Q: What does DFT-HSE06 give for ZnP2 [Pna21]?
A: The calculated E_g is 2.17 eV.
As measured, ZnP2 (P41212) has a band gap of 2.21 eV (optical spectra).

Q: What does DFT-HSE06 give for NaYTe2 [R-3m]?
A: The calculated E_g is 1.84 eV.

Q: What does GW (G0W0 from r2SCAN) give for BaSnAs2 [C2/c] (start: r²SCAN)?
A: The calculated E_g is 1.43 eV.

Task: estimate the DFT-r2SCAN result for CoHfN2 [P3m1].
Answer: calculated E_g 0.00 eV

Task: estimate the DFT-r2SCAN result for CuNi2Te2 [Pmm2].
Answer: calculated E_g 0.00 eV

Q: What does DFT-HSE06 give for KSnF3 [P212121]?
A: The calculated E_g is 4.32 eV.

Q: What does DFT-r2SCAN give for Ir3Pd13Sb16 [P-3m1]?
A: The calculated E_g is 0.00 eV.

Q: What does r2SCAN+rVV10 give for TlAg2InS4 [I-4]?
A: The calculated E_g is 0.21 eV.

Task: estimate the r2SCAN+rVV10 result for PdAuSe4 [C2/m] (no spin).
Answer: calculated E_g 0.00 eV

Q: What does DFT-r2SCAN give for MgHf3N [P-3m1]?
A: The calculated E_g is 0.00 eV.

Q: What does DFT-HSE06 give for Ba7S3F8 [R-3m]?
A: The calculated E_g is 4.48 eV.

Task: estimate the DFT-HSE06 result for Na4Rh2As4H [P4/mnc].
Answer: calculated E_g 0.00 eV

Task: estimate the vdW-DF3-opt2 result for TiW17S36 [P-6m2] (remark: without spin-orbit coupling).
Answer: calculated E_g 0.00 eV

Q: What does DFT-HSE06 give for RbBa2O(PO4) [I4/mcm]?
A: The calculated E_g is 4.38 eV.

Q: What does G0W0 with spin-orbit coupling give for monoclinic InGaO3 [C2/m]?
A: The calculated E_g is 3.98 eV.
Experimentally, InGaO3 (C2/m) has a band gap of 3.3 eV (β-Ga2O3 type, approximate).

Q: What does DFT-HSE06 give for Ba4Cu2OSe2F4 [P-4m2]?
A: The calculated E_g is 2.09 eV.

Q: What does DFT-HSE06 give for InVO4-III?
A: The calculated E_g is 4.71 eV.

Q: What does DD-RSH-CAM with spin-orbit coupling give for Cs2CaZnCl6 [Fm-3m]?
A: The calculated E_g is 7.65 eV.

Q: What does r2SCAN+U+rVV10 give for RbFe(CO3)(SeO3) [R3]?
A: The calculated E_g is 2.52 eV.

Q: What does DFT-HSE06 give for Li4HfS4 [Pnma]?
A: The calculated E_g is 4.58 eV.

Task: estimate the DFT-HSE06 result for Zr5H4S2 [I4/mmm].
Answer: calculated E_g 0.00 eV

Q: What does DFT-HSE06 give for Li4BaCa2Si2N6 [C2/m]?
A: The calculated E_g is 3.20 eV.

Q: What does r2SCAN+rVV10 give for CaCd5As2Cl6 [P-3m1]?
A: The calculated E_g is 2.36 eV.

Task: estimate the HSE06+D3 result for Rb2(NO2)Br [Pmc21].
Answer: calculated E_g 4.42 eV